| Formula | Symmetry | Method | Volume [Å³/atom] | expt. |
|---|---|---|---|---|
| rhombohedral RbCs3O2 | R3m, no. 160 | HSE06 | 35.9 | - |
| WF3 | R32 | r2SCAN+U | 14.7 | - |
| Cs2RbCl3 | P4/mmm | r2SCAN+rVV10 | 32.5 | - |
| rhombohedral IrFeBa2O6 | R-3m, no. 166 | r2SCAN | 13.5 | - |
| tetragonal PdSc2 | I4/mcm, no. 140 | PBE | 20.9 | - |
| LaCoGa | P4/nmm | r2SCAN | 21.7 | - |
| orthorhombic ThGeSi | Cmcm, no. 63 | PBE | 22.9 | - |
| orthorhombic CaRbCs2Cl5 | Pmc2_1, no. 26 | r2SCAN+rVV10 | 36.2 | - |
| orthorhombic Re2FeO8 | Pmn2_1, no. 31 | r2SCAN+U | 17.9 | - |
| tetragonal Al4Pd4Ce | P4/nmm, no. 129 | r2SCAN | 17.0 | - |
| B2 InPd | - | r2SCAN | 17.4 | - |
| A15 V3Sb | - | PBEsol | 14.4 | volume = 14.71 Å³/atom (diffraction) |
| Gd2BeB7 | Pmc21 | PBE | 10.9 | - |
| triclinic CoLiBO3 | P-1, no. 2 | r2SCAN | 9.7 | - |
| monoclinic Cr2FeKO8 | C2/m, no. 12 | r2SCAN+U | 15.2 | - |
| hexagonal TcO3 | P6/mmm, no. 191 | r2SCAN | 14.3 | - |
| YBO3 | R-3c | r2SCAN+U | 11.9 | YBO3 (Cmcm): volume = 10.89 Å³/atom (diffraction) |
| orthorhombic K2P3 | Fmmm, no. 69 | LAK | 28.6 | - |
| orthorhombic FeVP | Pnma, no. 62 | PBE | 11.4 | - |
| tetragonal AgLu2 | I4/mmm, no. 139 | r2SCAN | 24.7 | - |
| triclinic TiCCl4F4 | P-1, no. 2 | r2SCAN+rVV10 | 19.7 | - |
| tetragonal Ni2MnMgSb2 | I-42d, no. 122 | r2SCAN | 17.7 | - |
| rhombohedral NpCsF6 | R-3, no. 148 | r2SCAN | 19.2 | - |
| tetragonal Sr3KGeCl3 | I4mm, no. 107 | HSEsol | 30.4 | - |